Calculated properties

When Hf3ZrS3Se5 (P3m1) is calculated with MACE-MPA-0+D3(BJ) (machine-learned potential), the mean atomic volume is 23.1 Å³/atom.
We ran PBE+D3(BJ) on SeS<sub>2</sub> (C2) and found that its minimum first-shell distance around Se is 2.273 angstrom and its distance from selenium to the furthest atom in its first coordination sphere is 2.416 angstrom.
As measured, MgGeO3 (ilmenite structure, R-3) has a longitudinal speed of sound of 7.97 km/s (polycrystal) and a transverse speed of sound of 4.21 km/s (polycrystal). We ran rigid-ion Morse (force field) on MgGeO<sub>3</sub> (C2/m) and found that its Voigt–Reuss–Hill shear modulus is 66.74 GPa, its modulus of elasticity (Hill average) is 169.7 GPa, its isotropic Poisson ratio (VRH) is 0.272, its polycrystalline longitudinal sound velocity is 6.998 km s⁻¹, its polycrystalline shear wave velocity is 3.919 km s⁻¹ and its elastic Debye temperature θ<sub>D</sub> is 582.6 K.
When NbW3Se8 (Pmm2) (-3% uniaxial strain along [100]) is calculated with GFN1-xTB (tight binding), the DOS near E<sub>F</sub> (about ±0.4 eV) is 0.306 states/eV per atom, the E(ε) − E(0) is 8.127 meV atom⁻¹ and the uniaxial tensile stress (negative in compression) is -4.716 GPa.
We ran PBE+D3(BJ) on WVS4 (P-6m2) (+1.5% shear strain between [0001] and [11-20]) and found that its DOS near E<sub>F</sub> (about ±0.2 eV) is 0.295 states/eV per atom, its spin polarization ratio near the Fermi energy is -38.49 %, its maximum site-projected spin moment is 0.682 μ_B, its E(ε) − E(0) is 0.208 meV atom⁻¹ and its shearing stress is 0.270 GPa.
We ran PBE on ordered LuTa<sub>0.5</sub>Nb<sub>0.5</sub>O<sub>4</sub> (P2) (under biaxial strain of +2.4% in the (010) plane) and found that its half-trace of the in-plane stress tensor (compression negative) is 6.368 GPa.
In experiments on InN (Fm-3m), the bulk modulus is 170 GPa (rocksalt). When rock salt InN is calculated with PBE, the K<sub>0</sub> is 160 GPa.
When unstrained Fe2TiO5 (Cmcm) is measured, the volume is 11.32 Å³/atom (diffraction). We ran CHGNet 0.3.0 (machine-learned potential) on Fe2TiO5 (Cmcm) (+1.5% biaxial strain in the (100) plane) and found that its mean atomic volume is 12.0 Å³/atom.
When LaPt5 (P6/mmm) is measured, the band gap is 0 eV (CaCu5 type, a metal, no gap). We ran LAK on LaPt5 (P6/mmm) and found that its calculated band-gap energy is 0.00 eV.
We ran optB88-vdW on ordered BaZr<sub>0.5</sub>Hf<sub>0.5</sub>O<sub>3</sub> (Fm-3m) (at the lattice parameters of Ba<sub>2</sub>ZrTiO<sub>6</sub>) and found that its calculated lowest direct band-gap energy E<sub>dir</sub> is 3.509 eV.
When orthorhombic Mo3ReS8 (#25) is calculated with LAK, the calculated band-gap energy is 0.00 eV.
We ran PBEsol on W<sub>3</sub>Al (Pm-3n) (remark: doubtful) and found that its stiffness matrix element C12 is 132.6 GPa.